Relaxed structures from a DFT study of interstitial Pd in As2Te3 (C2/m)

They can include metastable forms and reference structures, such as a clean host or a free molecule. Learned potentials proposed many of the starting structures, and made any amorphous part.

A periodic cell (As40PdTe60), relaxed in r2SCAN+rVV10:
101
Lattice="-14.6132 0 -0.0479 -6.4507 10.0542 -9.9761 -6.4507 -10.0542 -9.9761" pbc="T T T"
Te -14.783 0.006 -19.631
As -17.33 0.013 -18.554
Te -12.607 -2.003 -17.102
Te -19.916 0.017 -17.101
Te -12.568 1.991 -17.002
Te -23.687 -0.013 -16.651
Te -16.403 -2.008 -16.629
Te -16.396 2.013 -16.626
As -11.508 -3.953 -15.554
As -18.835 -1.993 -15.592
As -11.51 -0.047 -15.568
As -18.83 2.029 -15.595
As -11.371 3.894 -15.437
As -15.09 -4.032 -14.381
As -15.078 -0.003 -14.381
As -22.37 2.002 -14.381
As -15.101 4.009 -14.381
As -22.368 -2.016 -14.347
Te -17.54 4.025 -13.354
Te -10.208 -6.016 -13.321
Te -17.53 -4.004 -13.347
Te -10.195 -2.002 -13.312
Te -17.517 0 -13.347
Te -10.22 2.004 -13.344
Te -10.233 6.067 -13.334
Te -14.019 -6.045 -12.876
Te -13.982 -2.018 -12.893
Te -14.006 2.01 -12.871
Te -21.331 4.027 -12.885
Te -14.024 6.029 -12.88
Te -21.297 -4.039 -12.843
Te -21.303 0.023 -12.836
As -9.318 -8.095 -11.415
As -16.643 -6.062 -11.431
As -9.311 -4.097 -11.405
As -16.582 -2.03 -11.395
As -9.313 0.039 -11.376
As -16.641 2.027 -11.434
As -9.338 4.062 -11.425
As -16.601 6.026 -11.42
As -9.281 8.035 -11.371
Te -11.849 -8.057 -10.322
Te -19.162 -6.063 -10.337
Te -11.858 -4.037 -10.313
Te -19.159 -2.009 -10.322
Te -11.87 0.019 -10.312
Te -19.154 2.047 -10.345
Te -11.868 4.053 -10.322
Te -19.149 6.043 -10.326
Te -11.836 8.054 -10.31
Te -15.641 -8.055 -9.713
Te -8.338 -6.048 -9.671
Te -15.693 -4.028 -9.657
Te -8.418 -2.004 -9.679
Te -8.358 2.061 -9.687
Te -15.633 4.041 -9.698
Te -8.337 6.023 -9.666
Te -15.63 8.048 -9.709
Te -15.709 0.015 -9.65
As -18.176 -8.073 -8.611
As -10.872 -6.033 -8.598
As -18.207 -4.065 -8.584
As -18.217 0.045 -8.603
As -10.89 2.053 -8.603
As -18.166 4.066 -8.592
As -10.883 6.059 -8.582
As -18.171 8.054 -8.618
As -10.945 -1.99 -8.546
Pd -6.326 -1.911 -8.083
Te -13.474 -6.032 -7.145
Te -6.297 -4.322 -7.057
Te -13.534 -1.998 -7.129
Te -6.412 0.466 -7.089
Te -13.491 2.048 -7.135
Te -13.468 6.052 -7.128
Te -6.117 4.077 -7.018
Te -17.199 -6.055 -6.682
Te -17.202 2.037 -6.657
Te -9.953 4.029 -6.655
Te -17.232 6.055 -6.663
Te -9.991 -4.016 -6.646
Te -17.408 -2.017 -6.629
Te -10.011 0.008 -6.635
As -5.327 -2.048 -5.807
As -12.434 -4.008 -5.631
As -12.446 0.024 -5.622
As -12.388 4.041 -5.618
As -4.953 2.115 -5.474
As -15.968 -4.02 -4.437
As -8.654 -2.019 -4.423
As -15.968 -0.012 -4.429
As -8.665 2.003 -4.409
As -15.922 4.013 -4.414
Te -11.088 -2.01 -3.39
Te -11.104 2.019 -3.372
Te -3.777 -0.004 -3.334
Te -14.865 -2.019 -2.926
Te -7.584 -0.007 -2.901
Te -14.866 1.997 -2.912
As -10.157 -0.019 -1.458
Te -12.706 -0.008 -0.351

A periodic cell (As20PdTe30, charge +1, atomic moments summing to 0.6 μB), relaxed in r2SCAN+rVV10 with forces of up to 0.13 eV/Å left:
51
Lattice="-0.8559 0 9.9521 7.3066 -10.0542 0.0239 7.3066 10.0542 0.0239" pbc="T T T"
Te 5.471 -6.02 0.324
Te 5.28 -2.035 0.273
Te 5.443 1.981 0.33
Te 12.677 0.005 0.445
Te 5.372 5.989 0.406
As 2.763 -2.044 1.414
As 10.159 -0.051 1.399
As 2.903 1.957 1.406
As 10.151 -4.07 1.492
As 10.296 4.004 1.478
Pd 7.46 -1.758 1.77
Te 7.079 0.617 2.663
Te 7.561 -8.049 2.841
Te 7.435 -4.22 2.836
Te 7.48 7.999 2.816
Te 7.641 4.086 2.885
Te 3.788 4.014 3.282
Te 3.772 -3.976 3.363
Te 3.655 0.025 3.368
Te 11.141 2 3.394
Te 10.84 -2.082 3.562
As 8.272 -2.068 4.091
As 1.192 -0.051 4.258
As 8.691 2.113 4.32
As 8.614 6.098 4.33
As 8.768 -6.274 4.416
As 5.236 -6.055 5.684
As 5.253 -2.019 5.706
As 5.207 2.039 5.739
As 12.692 -0.007 5.793
As 5.451 6.028 5.782
Te 2.685 2.055 6.545
Te 10.245 -4.017 6.59
Te 2.77 -2.003 6.565
Te 10.207 -0.051 6.618
Te 10.061 3.986 6.6
Te 6.317 -8.007 7.211
Te 6.251 -4.027 7.18
Te 6.228 0.031 7.19
Te 6.306 3.965 7.275
Te 6.401 8.039 7.294
As 3.589 -4.121 8.532
As 3.552 -0.04 8.536
As 10.9 1.953 8.524
As 3.512 4.115 8.526
As 11.022 -2.028 8.664
Te 8.338 -5.99 9.609
Te 8.41 -1.995 9.582
Te 1.033 -0.016 9.618
Te 8.439 1.991 9.646
Te 8.375 5.968 9.671

A periodic cell (As40PdTe60, charge +1, atomic moments summing to 0.6 μB), relaxed in r2SCAN+rVV10:
101
Lattice="-14.6132 0 -0.0479 -6.4507 10.0542 -9.9761 -6.4507 -10.0542 -9.9761" pbc="T T T"
Te -14.766 0.013 -19.606
As -17.329 0.027 -18.519
Te -12.588 -1.998 -17.069
Te -19.897 0.024 -17.077
Te -12.552 1.967 -16.967
Te -16.389 -2 -16.6
Te -23.66 -0.017 -16.639
Te -16.386 2.024 -16.607
As -18.822 -1.986 -15.563
As -18.815 2.03 -15.558
As -11.486 -3.938 -15.523
As -11.474 -0.061 -15.535
As -11.311 3.786 -15.387
As -15.081 -4.027 -14.36
As -15.059 0 -14.368
As -22.336 2.024 -14.357
As -15.063 4.029 -14.359
As -22.355 -2.01 -14.342
Te -10.217 2.004 -13.358
Te -10.219 -6.03 -13.3
Te -17.52 -4.002 -13.326
Te -10.173 -1.983 -13.276
Te -17.494 0.009 -13.341
Te -17.504 4.026 -13.335
Te -10.2 6.042 -13.295
Te -14.026 -6.049 -12.859
Te -13.98 -2.014 -12.861
Te -13.982 2.02 -12.851
Te -21.306 4.04 -12.851
Te -14.005 6.054 -12.858
Te -21.304 -4.041 -12.844
Te -21.292 0.038 -12.825
As -9.302 -8.1 -11.387
As -16.631 -6.065 -11.406
As -9.314 -4.121 -11.402
As -16.582 -2.049 -11.4
As -16.599 2.041 -11.431
As -9.325 4.138 -11.395
As -16.574 6.05 -11.402
As -9.277 -0.012 -11.307
As -9.268 8.079 -11.335
Te -11.842 -8.049 -10.293
Te -19.159 -6.066 -10.305
Te -11.862 -4.032 -10.292
Te -19.152 -2.01 -10.308
Te -11.85 0.019 -10.277
Te -19.117 2.042 -10.324
Te -11.854 4.065 -10.292
Te -19.133 6.038 -10.307
Te -11.829 8.062 -10.281
Te -15.634 -8.059 -9.699
Te -15.676 -4.028 -9.655
Te -15.612 4.046 -9.682
Te -15.616 8.056 -9.691
Te -8.323 -6.04 -9.643
Te -8.398 -2.019 -9.64
Te -15.689 0.008 -9.638
Te -8.317 2.057 -9.635
Te -8.331 6.03 -9.635
As -18.166 -8.084 -8.601
As -10.871 -6.031 -8.576
As -18.19 -4.088 -8.566
As -18.177 0.024 -8.635
As -10.88 2.053 -8.559
As -18.134 4.072 -8.591
As -18.155 8.06 -8.601
As -10.956 -2.005 -8.516
As -10.888 6.071 -8.549
Pd -6.341 -1.768 -8.002
Te -6.609 0.64 -7.211
Te -13.461 -6.034 -7.113
Te -13.53 -2.006 -7.112
Te -13.494 2.047 -7.116
Te -13.464 6.066 -7.104
Te -6.239 -4.243 -7.016
Te -6.122 4.154 -7.027
Te -17.174 -6.067 -6.684
Te -9.977 -4.017 -6.624
Te -17.372 -2.055 -6.579
Te -10.033 0.01 -6.584
Te -17.219 2.033 -6.629
Te -9.961 4.032 -6.609
Te -17.212 6.065 -6.63
As -5.285 -2.115 -5.778
As -12.421 -4.009 -5.611
As -12.47 0.021 -5.587
As -5.025 2.139 -5.577
As -12.402 4.041 -5.597
As -15.927 -3.997 -4.423
As -8.654 -2.006 -4.412
As -15.97 -0.008 -4.414
As -8.685 2.012 -4.4
As -15.937 4.001 -4.415
Te -11.084 -2.016 -3.367
Te -3.772 -0.007 -3.297
Te -11.116 2.018 -3.343
Te -14.849 -1.999 -2.91
Te -7.586 0.006 -2.901
Te -14.87 1.994 -2.903
As -10.149 -0.018 -1.448
Te -12.698 -0.015 -0.332

A periodic cell (As20PdTe30, charge +4), relaxed in HSE06 with forces of up to 0.11 eV/Å left:
51
Lattice="-0.8559 0 9.9521 7.3066 -10.0542 0.0239 7.3066 10.0542 0.0239" pbc="T T T"
Te 5.487 2.098 0.344
Te 5.315 6.058 0.318
Te 5.344 -6.098 0.521
Te 5.273 -2.081 0.453
Te 12.724 -0.133 0.453
As 10.094 3.838 1.035
As 10.107 -4.007 1.467
As 2.79 -1.844 1.468
As 10.158 -0.231 1.459
As 3.101 2.154 1.528
Te 7.378 -0.056 2.626
Te 7.02 4.033 2.735
Te 7.32 8.167 2.832
Te 7.739 -8.037 2.862
Te 7.471 -4.059 2.902
Te 3.697 -0.165 3.415
Te 12.176 2.128 3.368
Te 10.873 -1.887 3.517
Pd 9.723 3.465 3.466
Te 3.78 4.034 3.496
Te 3.236 -4.063 3.94
As 7.898 1.968 4.221
As 8.368 -1.956 4.275
As 7.892 6.081 4.331
As 8.577 -5.97 4.419
As 1.232 -0.07 4.362
As 12.556 0.39 5.428
As 5.661 -6.028 5.664
As 5.226 1.945 5.746
As 5.295 6.021 5.839
As 5.236 -2.065 5.894
Te 10.243 3.728 5.983
Te 10.126 0.659 6.365
Te 10.08 -3.997 6.623
Te 2.743 1.927 6.696
Te 2.738 -2.033 6.816
Te 6.392 -8.027 7.179
Te 6.216 3.925 7.213
Te 6.206 -0.013 7.301
Te 6.235 -4.005 7.403
Te 6.265 7.93 7.367
As 3.599 4.017 8.542
As 11.071 -2.129 8.567
As 3.522 0.052 8.56
As 3.493 -3.911 8.702
As 11.118 1.827 8.761
Te 8.454 1.856 9.407
Te 1.056 0.047 9.736
Te 8.267 5.911 9.669
Te 8.419 -6.036 9.806
Te 8.355 -2.05 9.755

A periodic cell (As20PdTe30, charge +2), relaxed in HSE06:
51
Lattice="-0.8559 0 9.9521 7.3066 -10.0542 0.0239 7.3066 10.0542 0.0239" pbc="T T T"
Te 5.507 -5.987 0.328
Te 5.253 -2.028 0.275
Te 5.527 1.808 0.358
Te 5.38 6.025 0.427
Te 12.625 0.042 0.481
As 2.66 -2.074 1.415
As 10.082 0.015 1.438
As 2.928 1.851 1.45
As 10.345 4.027 1.496
As 10.105 -4.101 1.58
Pd 7.271 -1.731 1.931
Te 7.069 0.78 2.421
Te 7.517 -4.198 2.796
Te 7.552 7.995 2.833
Te 7.674 -8.092 2.881
Te 7.779 4.092 2.991
Te 3.841 -3.941 3.308
Te 3.673 -0.032 3.326
Te 3.858 3.97 3.279
Te 11.287 2.065 3.401
Te 10.835 -2.065 3.557
As 8.3 -2.144 4.136
As 1.266 -0.074 4.325
As 8.733 6.126 4.369
As 8.928 -6.429 4.565
As 8.991 2.368 4.588
As 5.167 -6.073 5.541
As 5.125 2.029 5.614
As 5.149 -2.048 5.653
As 12.61 -0.047 5.685
As 5.314 6.056 5.686
Te 2.59 2.024 6.47
Te 9.95 4.025 6.485
Te 2.689 -2.01 6.566
Te 10.151 -4.028 6.702
Te 10.17 -0.051 6.665
Te 6.3 -8.006 7.004
Te 6.158 -4.06 7.086
Te 6.122 0.042 7.083
Te 6.278 3.966 7.06
Te 6.361 8.029 7.14
As 3.491 -0.178 8.525
As 10.92 1.836 8.528
As 3.492 4.305 8.598
As 3.656 -4.092 8.689
As 10.989 -1.99 8.751
Te 8.358 -5.935 9.66
Te 8.454 -1.956 9.684
Te 1.002 -0.03 9.654
Te 8.513 1.992 9.653
Te 8.391 5.917 9.706

A periodic cell (As20PdTe30, charge +1, net moment 1 μB), relaxed in HSE06:
51
Lattice="-0.8559 0 9.9521 7.3066 -10.0542 0.0239 7.3066 10.0542 0.0239" pbc="T T T"
Te 5.4 -6.113 0.317
Te 12.627 -0.022 0.32
Te 5.396 2.097 0.314
Te 5.32 6.061 0.294
Te 5.483 -2.009 0.446
As 10.096 -3.97 1.195
As 10.095 -0.046 1.195
As 2.884 1.981 1.264
As 10.195 4.054 1.291
As 3.072 -2.008 1.596
Te 7.597 -8.02 2.923
Te 7.462 -4.079 2.859
Te 7.459 0.059 2.859
Te 7.597 4.002 2.926
Te 7.597 8.042 2.947
Te 10.833 -2.008 3.152
Te 3.798 -4.041 3.424
Te 3.795 0.022 3.426
Te 11.139 1.99 3.481
Te 3.835 4.044 3.456
As 8.446 -2.01 4.232
As 1.346 0.027 4.321
As 8.656 6.007 4.346
As 8.622 -5.952 4.352
As 8.619 1.931 4.353
Pd 5.476 8.046 4.899
As 12.143 0.346 5.408
As 4.835 5.691 5.383
As 5.256 -5.97 5.738
As 5.255 1.952 5.741
As 5.232 -2.008 5.818
Te 9.887 -4.033 6.637
Te 9.89 0.017 6.64
Te 2.801 1.944 6.637
Te 10.111 4.093 6.659
Te 2.788 -2.01 6.754
Te 6.19 -8.106 7.064
Te 6.188 4.087 7.066
Te 6.231 -4.006 7.308
Te 6.231 -0.012 7.311
Te 6.37 8.046 7.354
As 11.247 -2.007 8.469
As 10.852 2.032 8.479
As 3.545 4.005 8.454
As 3.644 -4.012 8.627
As 3.644 -0.009 8.629
Te 8.352 -6.138 9.526
Te 8.364 -2.01 9.522
Te 8.353 2.118 9.526
Te 1.124 -0.02 9.71
Te 8.433 6.054 9.735

A periodic cell (As20PdTe30), relaxed in HSE06:
51
Lattice="-0.8559 0 9.9521 7.3066 -10.0542 0.0239 7.3066 10.0542 0.0239" pbc="T T T"
Te 5.379 -6.06 0.333
Te 5.38 2.047 0.328
Te 5.374 6.04 0.326
Te 5.474 -2.012 0.411
Te 12.673 -0.002 0.354
As 10.142 -3.966 1.233
As 10.132 -0.04 1.235
As 2.858 1.982 1.274
As 10.166 4.058 1.314
As 3.058 -2.008 1.57
Te 7.437 -4.054 2.747
Te 7.434 0.031 2.747
Te 7.555 -8.041 2.886
Te 7.552 4.026 2.887
Te 7.568 8.044 2.927
Te 10.792 -2.009 3.204
Te 3.751 -4.044 3.411
Te 3.752 0.024 3.411
Te 3.728 4.071 3.435
Te 11.024 1.957 3.455
As 8.37 -2.012 4.177
As 8.545 -5.956 4.268
As 1.311 0.021 4.303
As 8.541 1.934 4.265
As 8.617 6.015 4.333
Pd 5.505 8.041 4.88
As 12.268 0.355 5.442
As 4.953 5.672 5.403
As 5.321 -5.985 5.799
As 5.224 -2.009 5.831
As 5.314 1.964 5.796
Te 2.849 1.977 6.621
Te 10.159 4.055 6.642
Te 10.018 -4.017 6.66
Te 2.767 -2.01 6.704
Te 10.022 0 6.663
Te 6.242 -8.066 7.176
Te 6.24 4.046 7.168
Te 6.233 -3.987 7.34
Te 6.235 -0.033 7.338
Te 6.338 8.059 7.332
As 11.212 -2.003 8.453
As 10.893 2.009 8.53
As 3.585 4.031 8.497
As 3.608 -4.03 8.609
As 3.614 0.009 8.61
Te 8.364 -6.108 9.534
Te 8.365 2.09 9.54
Te 8.358 -2.009 9.56
Te 1.105 -0.019 9.698
Te 8.41 6.05 9.725

A periodic cell (As20PdTe30, charge +3, net moment 1 μB), relaxed in HSE06:
51
Lattice="-0.8559 0 9.9521 7.3066 -10.0542 0.0239 7.3066 10.0542 0.0239" pbc="T T T"
Te 5.328 2.035 0.327
Te 5.472 -6.071 0.358
Te 5.469 -1.975 0.359
Te 12.635 -0.025 0.352
Te 5.327 6.037 0.577
As 10.032 -4.016 1.234
As 2.8 1.921 1.339
As 3.016 -2.058 1.442
As 10.109 0.088 1.365
As 10.322 4.063 1.463
Te 7.409 -4.025 2.713
Te 7.472 -8.039 2.793
Te 7.459 -0.001 2.78
Te 7.607 4.141 2.829
Te 7.604 7.913 2.837
Te 10.93 -1.957 3.305
Te 3.647 3.97 3.275
Pd 5.45 6.039 3.285
Te 3.857 -4.026 3.396
Te 3.646 0.076 3.454
Te 10.948 1.93 3.477
As 8.481 -5.936 4.226
As 8.456 -2.101 4.219
As 1.163 0.039 4.252
As 8.46 1.969 4.266
As 8.75 6.026 4.368
As 5.279 -6.036 5.739
As 5.277 -2.007 5.74
As 12.558 0.03 5.717
As 5.247 1.979 5.695
As 5.145 6.031 5.759
Te 9.925 -4.02 6.446
Te 2.829 -2.018 6.643
Te 2.785 2.048 6.648
Te 10.097 -0.035 6.672
Te 10.138 4.024 6.667
Te 6.271 4.019 7.119
Te 6.273 8.041 7.12
Te 6.251 -8.061 7.216
Te 6.297 -4.023 7.187
Te 6.249 0.016 7.219
As 3.658 -4.023 8.542
As 10.826 -1.852 8.548
As 3.516 3.864 8.527
As 3.635 -0.034 8.586
As 10.943 2.045 8.608
Te 8.346 -6.088 9.573
Te 8.348 -1.958 9.568
Te 1.1 -0.122 9.626
Te 8.409 2.131 9.646
Te 8.505 6.03 9.737

A periodic cell (As20PdTe30, charge +4), relaxed in HSE06:
51
Lattice="-0.8559 0 9.9521 7.3066 -10.0542 0.0239 7.3066 10.0542 0.0239" pbc="T T T"
Te 12.632 -0.025 0.231
Te 5.388 6.019 0.348
Te 5.472 2.068 0.397
Te 5.182 -6.221 0.548
Te 5.281 -2.007 0.577
As 9.885 3.91 1.138
As 10.167 -4.089 1.428
As 10.16 -0.287 1.432
As 2.732 -1.787 1.459
As 3.024 2.135 1.469
Te 7.239 8.287 2.57
Te 7.587 -7.964 2.736
Te 7.465 -4.085 2.792
Te 7.137 4.202 2.762
Te 7.512 -0.114 2.914
Te 10.97 -2.015 3.346
Te 12.005 2.017 3.391
Te 3.696 4.032 3.427
Te 3.496 -0.158 3.536
Te 3.212 -4.013 3.669
Pd 9.696 3.491 3.666
As 0.965 -0.001 4.231
As 7.88 6.272 4.152
As 8.51 -5.966 4.335
As 8.496 -2.148 4.285
As 8.401 1.652 4.678
As 12.527 0.445 5.496
As 5.578 -5.873 5.778
As 5.49 1.905 5.772
As 5.354 -2.065 5.945
As 5.346 5.969 5.85
Te 10.239 4.177 6.175
Te 10.008 0.24 6.286
Te 10.127 -4.094 6.593
Te 2.951 1.888 6.623
Te 2.856 -2.059 6.845
Te 6.271 -7.926 7.232
Te 6.351 3.928 7.253
Te 6.348 -0.047 7.383
Te 6.284 7.878 7.394
Te 6.31 -3.971 7.496
As 3.661 3.89 8.491
As 11.058 -2.21 8.574
As 3.599 0.029 8.597
As 10.845 2.001 8.634
As 3.531 -3.844 8.793
Te 8.26 1.936 9.491
Te 1.083 0.06 9.623
Te 8.233 6.045 9.627
Te 8.461 -6.116 9.68
Te 8.383 -2.087 9.688

A periodic cell (As20PdTe30, charge +4), relaxed in DD-RSH-CAM:
51
Lattice="-0.8559 0 9.9521 7.3066 -10.0542 0.0239 7.3066 10.0542 0.0239" pbc="T T T"
Te 5.503 2.083 0.322
Te 5.331 6.071 0.321
Te 5.28 -2.08 0.438
Te 5.342 -6.067 0.537
Te 12.722 -0.104 0.489
As 10.073 3.857 1.035
As 10.106 -4.006 1.497
As 2.759 -1.882 1.461
As 10.128 -0.186 1.451
As 3.112 2.126 1.537
Te 7.344 -0.057 2.608
Te 6.973 4.006 2.674
Te 7.325 8.169 2.84
Te 7.756 -8.03 2.9
Te 7.483 -4.055 2.929
Te 3.723 -0.171 3.411
Te 12.213 2.119 3.391
Te 10.866 -1.856 3.531
Pd 9.712 3.454 3.467
Te 3.814 4.055 3.509
Te 3.233 -4.07 3.946
As 7.836 1.984 4.201
As 8.35 -1.933 4.3
As 7.876 6.053 4.312
As 1.263 -0.076 4.409
As 8.593 -5.959 4.479
As 12.615 0.315 5.468
As 5.688 -6.088 5.639
As 5.194 1.971 5.713
As 5.279 6.044 5.816
As 5.257 -2.069 5.869
Te 10.256 3.671 5.976
Te 10.161 0.598 6.386
Te 10.049 -3.964 6.637
Te 2.703 1.942 6.677
Te 2.731 -2.048 6.771
Te 6.421 -8.063 7.218
Te 6.208 3.947 7.198
Te 6.194 0.003 7.285
Te 6.267 7.972 7.342
Te 6.259 -4.009 7.398
As 3.52 0.007 8.528
As 3.593 4.041 8.545
As 11.043 -2.099 8.579
As 3.543 -3.94 8.682
As 11.14 1.839 8.75
Te 8.439 1.87 9.396
Te 8.268 5.938 9.637
Te 8.409 -6.036 9.826
Te 8.355 -2.036 9.753
Te 1.039 0.052 9.754

A periodic cell (As20PdTe30, charge +2), relaxed in DD-RSH-CAM:
51
Lattice="-0.8559 0 9.9521 7.3066 -10.0542 0.0239 7.3066 10.0542 0.0239" pbc="T T T"
Te 5.509 -5.995 0.309
Te 5.254 -2.018 0.281
Te 5.537 1.818 0.356
Te 5.393 6.004 0.417
Te 12.662 0.038 0.472
As 2.662 -2.053 1.419
As 10.124 0 1.449
As 2.9 1.881 1.436
As 10.127 -4.083 1.548
As 10.321 4.028 1.478
Pd 7.323 -1.721 1.915
Te 7.032 0.768 2.48
Te 7.516 -4.204 2.816
Te 7.668 -8.066 2.862
Te 7.531 7.991 2.85
Te 7.781 4.077 2.992
Te 3.871 -3.946 3.312
Te 3.661 -0.022 3.337
Te 3.874 3.963 3.274
Te 11.316 2.05 3.415
Te 10.856 -2.089 3.567
As 8.302 -2.121 4.139
As 1.243 -0.064 4.333
As 8.747 6.126 4.38
As 8.919 -6.382 4.543
As 8.988 2.327 4.578
As 5.146 -6.075 5.533
As 5.137 -2.059 5.62
As 5.101 2.033 5.613
As 12.607 -0.032 5.694
As 5.347 6.048 5.694
Te 2.568 2.036 6.488
Te 9.921 4.002 6.498
Te 2.673 -2.013 6.564
Te 10.165 -4.04 6.686
Te 10.159 -0.062 6.664
Te 6.283 -7.99 7.038
Te 6.146 -4.056 7.086
Te 6.105 0.032 7.079
Te 6.267 3.949 7.102
Te 6.367 8.031 7.173
As 3.5 -0.153 8.521
As 10.94 1.874 8.539
As 3.498 4.261 8.576
As 3.646 -4.072 8.655
As 11.028 -1.992 8.719
Te 8.336 -5.946 9.645
Te 0.978 -0.026 9.648
Te 8.472 -1.962 9.68
Te 8.506 1.976 9.664
Te 8.37 5.913 9.704

A periodic cell (As20PdTe30, charge +1, net moment 1 μB), relaxed in DD-RSH-CAM:
51
Lattice="-0.8559 0 9.9521 7.3066 -10.0542 0.0239 7.3066 10.0542 0.0239" pbc="T T T"
Te 5.403 -6.131 0.308
Te 12.603 -0.013 0.306
Te 5.401 2.116 0.307
Te 5.302 6.053 0.285
Te 5.53 -2.009 0.408
As 10.055 -3.979 1.209
As 10.052 -0.038 1.208
As 2.857 1.983 1.285
As 10.168 4.05 1.309
As 3.071 -2.008 1.572
Te 7.636 -8.049 2.948
Te 7.497 -4.094 2.907
Te 7.492 0.07 2.908
Te 7.64 4.03 2.954
Te 7.674 8.04 2.954
Te 10.883 -2.008 3.12
Te 3.878 -4.058 3.424
Te 3.874 0.039 3.429
Te 11.201 1.981 3.44
Te 3.898 4.053 3.415
As 8.514 -2.011 4.275
As 8.699 -5.956 4.399
As 1.413 0.024 4.356
As 8.694 1.931 4.4
As 8.726 6.008 4.385
Pd 5.46 8.046 4.955
As 12.14 0.336 5.431
As 4.832 5.701 5.405
As 5.175 -5.98 5.687
As 5.184 1.964 5.693
As 5.197 -2.004 5.751
Te 9.823 -4.041 6.587
Te 9.823 0.023 6.591
Te 2.729 1.947 6.63
Te 2.754 -2.009 6.742
Te 10.032 4.092 6.652
Te 6.154 -8.108 7.078
Te 6.152 4.092 7.083
Te 6.22 -4.02 7.237
Te 6.224 0.004 7.243
Te 6.387 8.044 7.388
As 11.211 -2.009 8.498
As 10.821 2.052 8.477
As 3.515 3.987 8.455
As 3.667 -3.997 8.622
As 3.669 -0.022 8.625
Te 8.295 -6.149 9.542
Te 8.345 -2.01 9.496
Te 8.295 2.129 9.54
Te 1.122 -0.058 9.72
Te 8.429 6.093 9.746

A periodic cell (As20PdTe30), relaxed in DD-RSH-CAM:
51
Lattice="-0.8559 0 9.9521 7.3066 -10.0542 0.0239 7.3066 10.0542 0.0239" pbc="T T T"
Te 5.37 -6.083 0.331
Te 12.655 0.004 0.337
Te 5.374 2.065 0.329
Te 5.354 6.032 0.314
Te 5.482 -2.008 0.405
As 10.095 -3.998 1.222
As 10.085 -0.026 1.217
As 2.834 1.992 1.302
As 10.138 4.051 1.33
As 3.025 -2.005 1.58
Te 7.469 -4.071 2.785
Te 7.465 0.045 2.785
Te 7.587 -8.058 2.94
Te 7.587 4.041 2.941
Te 7.646 8.047 2.957
Te 10.856 -2.01 3.144
Te 3.823 -4.061 3.405
Te 3.829 0.037 3.413
Te 11.091 1.962 3.396
Te 3.79 4.072 3.376
As 8.448 -2.013 4.192
As 8.618 -5.953 4.305
As 8.613 1.932 4.303
As 1.388 0.021 4.361
As 8.694 6.016 4.386
Pd 5.467 8.06 4.948
As 12.244 0.37 5.415
As 4.956 5.682 5.404
As 5.257 -5.986 5.767
As 5.202 -2.008 5.79
As 5.251 1.963 5.767
Te 9.978 -4.017 6.609
Te 9.972 0.001 6.616
Te 2.777 1.975 6.608
Te 10.091 4.06 6.631
Te 2.739 -2.012 6.691
Te 6.198 -8.081 7.185
Te 6.201 4.057 7.183
Te 6.225 -4.002 7.301
Te 6.225 -0.02 7.3
Te 6.381 8.036 7.367
As 11.217 -2.005 8.482
As 10.857 2.015 8.502
As 3.556 4.022 8.472
As 3.627 -4.011 8.63
As 3.624 -0.006 8.631
Te 8.309 -6.125 9.536
Te 8.361 -2.013 9.513
Te 8.305 2.103 9.532
Te 1.086 -0.036 9.714
Te 8.395 6.073 9.738

A periodic cell (As20PdTe30, charge +3, net moment 1 μB), relaxed in DD-RSH-CAM:
51
Lattice="-0.8559 0 9.9521 7.3066 -10.0542 0.0239 7.3066 10.0542 0.0239" pbc="T T T"
Te 5.339 2.051 0.334
Te 5.486 -6.074 0.365
Te 5.484 -1.969 0.366
Te 12.645 -0.041 0.36
Te 5.33 6.038 0.54
As 10.022 -4.019 1.257
As 2.786 1.948 1.339
As 10.096 0.062 1.366
As 3.004 -2.043 1.451
As 10.31 4.048 1.471
Te 7.403 -4.025 2.69
Te 7.459 -8.052 2.784
Te 7.447 0.01 2.771
Te 7.62 4.121 2.815
Te 7.621 7.937 2.825
Te 10.913 -1.973 3.31
Te 3.627 3.983 3.281
Pd 5.476 6.038 3.269
Te 3.859 -4.025 3.397
Te 3.671 0.081 3.462
Te 10.969 1.928 3.486
As 8.455 -5.951 4.221
As 8.433 -2.089 4.215
As 1.167 0.04 4.268
As 8.463 1.968 4.282
As 8.737 6.026 4.374
As 5.277 -6.031 5.73
As 5.277 -2.012 5.733
As 12.568 0.038 5.712
As 5.26 1.973 5.69
As 5.176 6.029 5.748
Te 9.945 -4.022 6.438
Te 2.817 -2.021 6.645
Te 2.793 2.05 6.638
Te 10.102 -0.038 6.659
Te 10.125 4.027 6.671
Te 6.274 4.016 7.148
Te 6.273 8.043 7.144
Te 6.258 -8.056 7.223
Te 6.298 -4.023 7.199
Te 6.255 0.012 7.226
As 10.845 -1.898 8.548
As 3.536 3.912 8.529
As 3.668 -4.022 8.561
As 3.637 -0.015 8.576
As 10.944 2.025 8.599
Te 8.327 -6.091 9.57
Te 8.329 -1.954 9.566
Te 1.079 -0.126 9.61
Te 8.385 2.135 9.632
Te 8.486 6.029 9.745

A periodic cell (As20PdTe30, charge +4, net moment 2 μB), relaxed in DD-RSH-CAM:
51
Lattice="-0.8559 0 9.9521 7.3066 -10.0542 0.0239 7.3066 10.0542 0.0239" pbc="T T T"
Te 12.645 -0.003 0.242
Te 5.501 2.056 0.39
Te 5.407 6.014 0.362
Te 5.177 -6.19 0.548
Te 5.292 -1.994 0.567
As 9.853 3.961 1.153
As 10.167 -4.112 1.446
As 2.701 -1.854 1.445
As 10.155 -0.238 1.435
As 3.033 2.079 1.489
Te 7.216 8.264 2.556
Te 7.593 -7.965 2.747
Te 7.463 -4.092 2.782
Te 7.118 4.157 2.751
Te 7.506 -0.083 2.901
Te 10.953 -2.006 3.365
Te 12.013 2.03 3.386
Te 3.718 4.04 3.429
Te 3.484 -0.163 3.544
Te 3.203 -3.995 3.634
Pd 9.701 3.492 3.706
As 7.876 6.239 4.15
As 0.946 -0.021 4.247
As 8.464 -2.143 4.29
As 8.518 -5.959 4.366
As 8.382 1.663 4.693
As 12.543 0.389 5.494
As 5.574 -5.919 5.765
As 5.522 1.927 5.77
As 5.343 6.004 5.839
As 5.383 -2.073 5.94
Te 10.25 4.15 6.234
Te 10.006 0.222 6.295
Te 10.116 -4.067 6.601
Te 2.97 1.91 6.592
Te 2.865 -2.076 6.806
Te 6.278 -7.967 7.245
Te 6.369 3.961 7.268
Te 6.357 -0.041 7.4
Te 6.275 7.943 7.356
Te 6.326 -4.003 7.501
As 3.664 3.902 8.487
As 11.035 -2.185 8.608
As 3.594 0.005 8.583
As 10.836 2.025 8.564
As 3.583 -3.881 8.778
Te 8.237 1.954 9.491
Te 1.062 0.067 9.632
Te 8.241 6.089 9.585
Te 8.451 -6.142 9.685
Te 8.378 -2.07 9.694
